Computed values

compound, space group, system, functional, remark, result, lab value
Gd3In2Cu5Se8, Cm, -, PBE+U, -, ΔH_f -1.09 eV/atom, -
Ru2N, R-3m, -, PBE, -, density of electronic states g(E) within roughly 0.2 eV on either side of the Fermi level 1.088 states/eV per atom; mean Fermi velocity ⟨v_F⟩ 4.266 10⁵ m/s, -
Ag3In3Bi2, Pm, +1% biaxial strain in the (001) plane, r2SCAN, -, theoretical bandgap energy 0.00 eV, -
Zr4CN3, Pm-3m, +2.4% biaxial strain in the (001) plane, PET-MAD-S 1.6 (machine-learned potential), -, total energy per atom referenced to zero strain 21.93 meV/atom; average in-plane stress (σ_xx + σ_yy)/2 (tensile > 0) 11.29 GPa, -
demicheleite-(Cl) (BiSCl), Pnma, -4.5% uniaxial strain along [010], LDA, -, m_e* 0.84 m₀, -
TiVGe2, Cmmm, on the lattice of TiNbGe2, PW91, -, density of electronic states g(E) within roughly 0.2 eV on either side of the Fermi level 0.758 states/eV per atom; mean Fermi velocity ⟨v_F⟩ 2.872 10⁵ m/s, -
wurtzite indium antimonide, -, "+1.6% biaxial strain in the (0001) plane, other dimensions held", MACE-MPA-0+D3(BJ) (machine-learned potential), -, total energy per atom referenced to zero strain 5.710 meV/atom; average in-plane stress (σ_xx + σ_yy)/2 (tensile > 0) 1.581 GPa, -
InBNAs, R3m, -, LDA, without LO-TO splitting, highest phonon wavenumber at q = 0 (without LO–TO splitting) 966 cm^-1, -
magnesium oxide, P42/mnm, -, PBEsol, -, C33 201.7 GPa; C44 44.56 GPa; Poisson's ratio (Voigt–Reuss–Hill average) 0.361, MgO (phase not stated): Poisson's ratio = 0.18 (zero pressure)
B2 CdAg, -, -, PET-MAD-S 1.6 (machine-learned potential), -, V/N 18.8 Å³ per atom, volume = 18.46 Å³/atom (diffraction)
W2GeSi3, Amm2, -0.75% biaxial strain in the (001) plane, LDA, -, theoretical bandgap energy 0.00 eV, -
B5AlN6, R3, +2% uniaxial strain along [0001], PET-MAD-S 1.6 (machine-learned potential), -, total energy per atom referenced to zero strain 5.356 meV/atom; axial stress under uniaxial loading (tensile positive) 12.84 GPa, -
HfGeO4, Cmmm, -, PBE, -, directional harmonic mean hole mass ⟨1/m_h*⟩⁻¹ 1.713 m₀; G_VRH 108.4 GPa; E_Hill 275.1 GPa; Poisson's ratio (Voigt–Reuss–Hill average) 0.269; polycrystalline longitudinal elastic wave velocity v_l 6.660 km/s, -
AgBiTa4O12, P-1, -, r2SCAN, doubtful: it includes the strain energy of another functional's geometry, ΔH_f -2.45 eV/atom, -
Ruddlesden-Popper strontium orthostannate, I4/mmm, +1% biaxial strain in the (100) plane, PBEsol, -, directional harmonic mean hole mass ⟨1/m_h*⟩⁻¹ 1.343 m₀; total energy per atom referenced to zero strain 2.351 meV/atom; average in-plane stress (σ_xx + σ_yy)/2 (tensile > 0) 2.675 GPa, -
Mg2Co3Fe3C2, P-4m2, -, MACE-MPA-0 (machine-learned potential), -, C44 71.31 GPa; Poisson's ratio (Voigt–Reuss–Hill average) 0.287; polycrystalline longitudinal elastic wave velocity v_l 6.633 km/s; v_t (polycrystal) 3.625 km/s; Debye temperature Θ_D from the average sound velocity 540.5 K, -
LiH2N, P-421m, -, PBE+D3, doubtful: it includes the strain energy of another functional's geometry, relative energy E_rel (reference: I-4 structure) 10.56 meV/atom, -
BiSi2NbO8, I-4m2, +2.25% uniaxial strain along [001], HSE06, -, theoretical bandgap energy 1.93 eV, -
Sr2InTaO6, P4/mmm, -, MACE-MPA-0 (machine-learned potential), -, min. optical phonon freq. at Γ (imag. as negative) -114.9 cm^-1, -
SrAl2ZrO6, R32, -, rigid-ion Morse (force field), without LO-TO splitting, highest phonon wavenumber at q = 0 (without LO–TO splitting) 903 cm^-1, -
InBiTe, P3m1, -, PBEsol, -, D_calc 8.132 g cm⁻³; average nearest-neighbor distance 3.071 Å; unit-cell parameter a 4.367 Å; unit cell dimension c 22.32 Å; mean bond length between the Te site and its 6 nearest neighbours 3.167 Å, -
rock-salt ScN, Fm-3m, -1.5% biaxial strain in the (001) plane, HSE06, -, theoretical bandgap energy 0.84 eV, unstrained ScN (Fm-3m): band gap = 0.9 eV
K2AuFeH6, P4/mmm, -, PBE, -, V/N 12.5 Å³ per atom, -
NiAs-type BaO, P63/mmc, "+1% biaxial strain in the (0001) plane, other dimensions held", PBE, -, average nearest-neighbor distance 2.774 Å; minimum first-shell distance around Ba 2.774 Å; longest Ba bond length in the first coordination shell 2.774 Å, -